DFT results

BaCaAlF7 [No. 13]; r2SCAN+rVV10; theoretical band gap Eg: 8.20 eV
AgZn2InTe4 [No. 6]; HSE06 hybrid DFT; theoretical band gap Eg: 0.88 eV
BaBiO2Cl [No. 63]; HSE06 hybrid DFT; theoretical band gap Eg: 4.37 eV; vs experimental value: band gap = 3.71 eV (powder, UV-vis diffuse reflectance)
MgCd2Se2S [No. 36]; r2SCAN meta-GGA; theoretical band gap Eg: 1.98 eV
Mg2HgZnSe4 [No. 121]; HSE06 hybrid DFT; theoretical band gap Eg: 2.09 eV
MnZr3(P2O7)4 [No. 1]; HSE06 hybrid DFT; theoretical band gap Eg: 3.38 eV
Mg15Sn16GeP32 [No. 82]; r2SCANh; theoretical band gap Eg: 0.81 eV
BiCu16B15Se32 [I-4]; r2SCANh; theoretical band gap Eg: 1.72 eV
Zr27Ti9CN35 [No. 8], nonmagnetic calculation; r2SCAN meta-GGA; theoretical band gap Eg: 0.00 eV
Be2PH [No. 6]; HSE06 hybrid DFT; theoretical band gap Eg: 3.05 eV
In2SnTe [No. 122]; HSE06 hybrid DFT; theoretical band gap Eg: 0.22 eV
CaY2S4 [No. 62]; DD-RSH-CAM with spin-orbit coupling; theoretical band gap Eg: 3.20 eV